Calculated properties

Task: estimate the LDA result for a (100) slab of ordered Si₀.₅Ge₀.₅C (space group P-4m2) (7.9 Å layer with hydrogen surface passivation).
Answer: VBM depth below vacuum 4.87 eV

Q: What does PBE+D3(BJ) give for a free-standing 2D crystal of Sn₃S₂Se₄ (space group R3) (thickness of 2 layers) (remark: doubtful)?
A: The VBM depth below vacuum is 6.22 eV.

Task: estimate the PBE result for a (110) slab of zinc-blende Si₀.₅Ge₀.₅ (7.9 Å layer with hydrogen surface passivation).
Answer: VBM depth below vacuum 4.62 eV

Q: What does PBE give for a (101) slab of rutile tin dioxide (space group P4₂/mnm) (slab thickness = 10.8 Å)?
A: The VBM depth below vacuum is 7.24 eV.
Measurements on SnO2 (P42/mnm) find an ionisation energy of 7.9 eV (valence band maximum relative to vacuum).

Task: estimate the PBEsol result for a (11-20) slab of alpha-germanium telluride (slab thickness = 4.2 Å).
Answer: VBM depth below vacuum 4.46 eV

Q: What does PBE give for the (11-20) surface of CuInSe2 (space group R3m) (6.2 Å film)?
A: The VBM depth below vacuum is 4.92 eV.
In experiments on CuInSe2 (I-42d), the ionisation energy is 5.65 eV (single crystal, (011) face, photoelectron spectroscopy).

Q: What does WC give for a free-standing 2D crystal of ordered GeSe₀.₇₅Te₀.₂₅ (remark: doubtful: the k-mesh, or the interpolation on it, may be too coarse)?
A: The VBM depth below vacuum is 4.27 eV.

Task: estimate the rSCAN result for a (11-20) surface slab of ZnSiCS (with a thickness of about 8 Å, orientation given in the ordered crystal's own axes).
Answer: VBM depth below vacuum 5.00 eV

Q: What does PBEsol give for a (100) slab of Ge₆Si (space group C2/m) (16.3 Å layer with hydrogen surface passivation)?
A: The VBM depth below vacuum is 4.43 eV.

Task: estimate the PBEsol result for the (11-20) surface of HgSnN2 (space group P3m1) (7.1 Å film).
Answer: VBM depth below vacuum 5.38 eV

Q: What does LDA give for a free-standing 2D crystal of ordered Cd₀.₅Hg₀.₅Cl₂ (space group C2/m) (1-layer-thick film)?
A: The VBM depth below vacuum is 7.82 eV.

Task: estimate the WC result for a (100) slab of BaMgSi (space group P4/nmm) (slab thickness = 4.6 Å).
Answer: VBM depth below vacuum 1.99 eV

Task: estimate the HSE06@PBE result for a (110) slab of LaSO (space group Cmce) (slab thickness = 10.7 Å).
Answer: VBM depth below vacuum 4.06 eV

Q: What does revPBE give for a (100) slab of ordered AlP₀.₈As₀.₂ (space group I-4) (slab thickness = 13.2 Å)?
A: The VBM depth below vacuum is 4.98 eV.

Task: estimate the LDA result for a sheet of MoSSe (space group P3m1) (5 layers) (remark: doubtful).
Answer: VBM depth below vacuum 4.03 eV

Task: estimate the PBE+D3(BJ) result for a sheet of hexagonal GaTe (space group P63/mmc) (1 layer).
Answer: VBM depth below vacuum 5.32 eV
Measurements on GaTe (C2/m) find an ionisation energy of 4.95 eV.

Q: What does rSCAN give for a (110) slab of zinc-blende magnesium selenide (slab thickness = 6.3 Å)?
A: The VBM depth below vacuum is 6.18 eV.

Q: What does PBE give for a (11-20) slab of 2H-gallium phosphide (slab thickness = 9.7 Å)?
A: The VBM depth below vacuum is 5.47 eV.
Measurements on GaP (F-43m) find an ionisation energy of 6 eV (approximate).

Task: estimate the PBEsol+D3(BJ) result for a (11-20) slab of α-sodium aluminate (space group R-3m) (slab thickness = 8.6 Å).
Answer: VBM depth below vacuum 4.91 eV

Task: estimate the rSCAN result for a free-standing 2D crystal of SnPb₃S₂Se₂ (remark: doubtful).
Answer: VBM depth below vacuum 4.64 eV

Q: What does r2SCAN give for a (110) slab of antifluorite lithium selenide (space group Fm-3m) (slab thickness = 8.5 Å)?
A: The VBM depth below vacuum is 5.49 eV.

Task: estimate the PBE result for the (11-20) surface of ScZnAlO4 (space group R3m) (4.8 Å film).
Answer: VBM depth below vacuum 5.64 eV

Task: estimate the PBE result for a (11-20) slab of InScNP (space group R3m) (slab thickness = 7.5 Å).
Answer: VBM depth below vacuum 4.94 eV

Task: estimate the r2SCAN result for a (110) slab of metacinnabar (mercury sulfide) (slab thickness = 16.7 Å).
Answer: VBM depth below vacuum 5.74 eV
When HgS (phase not stated) is measured, the ionisation energy is 5.9 eV (photoelectric threshold).

Task: estimate the PBE0@PBE result for a (0001) slab of hexagonal lithium antimonide (space group P6₃/mmc) (slab thickness = 12.5 Å).
Answer: VBM depth below vacuum 3.80 eV
In the lab, Li3Sb (α, Na3As type, P63/mmc) shows an ionisation energy of 3.9 eV (photoemissive threshold).

Task: estimate the r2SCANh result for a (110) slab of Sc₂AlN₃ (space group I4/mmm) (slab thickness = 11.0 Å).
Answer: VBM depth below vacuum 4.14 eV

Q: What does PW91 give for a (110) slab of cadmium telluride (CdTe) (slab thickness = 13.8 Å)?
A: The VBM depth below vacuum is 5.28 eV.
In the lab, the (110) surface of CdTe (F-43m) shows an ionisation energy of 5.78 eV ((110) face).

Q: What does PBE give for a (010) slab of ordered CdS₀.₇₅Se₀.₂₅ (space group Cm) (slab thickness = 8.5 Å)?
A: The VBM depth below vacuum is 6.03 eV.

Q: What does PBE give for a (11-20) slab of RbLi₂H₃ (space group P-3m1) (slab thickness = 8.3 Å) (remark: doubtful: the cells may differ in a second way, such as a distortion that only some of them made, so their differences needn't come from the stated change)?
A: The VBM depth below vacuum is 3.32 eV.

Q: What does PBEsol give for a (001) slab of MgHf₂O₅ (space group Cmcm) (slab thickness = 5.2 Å)?
A: The VBM depth below vacuum is 5.48 eV.

Q: What does PBEsol give for a (11-20) slab of wurtzite aluminum phosphide (slab thickness = 9.7 Å)?
A: The VBM depth below vacuum is 5.80 eV.

Q: What does PBEsol give for the (111) surface of α-Sn (space group Fd-3m) (11.3 Å film, hydrogen-capped)?
A: The VBM depth below vacuum is 4.56 eV.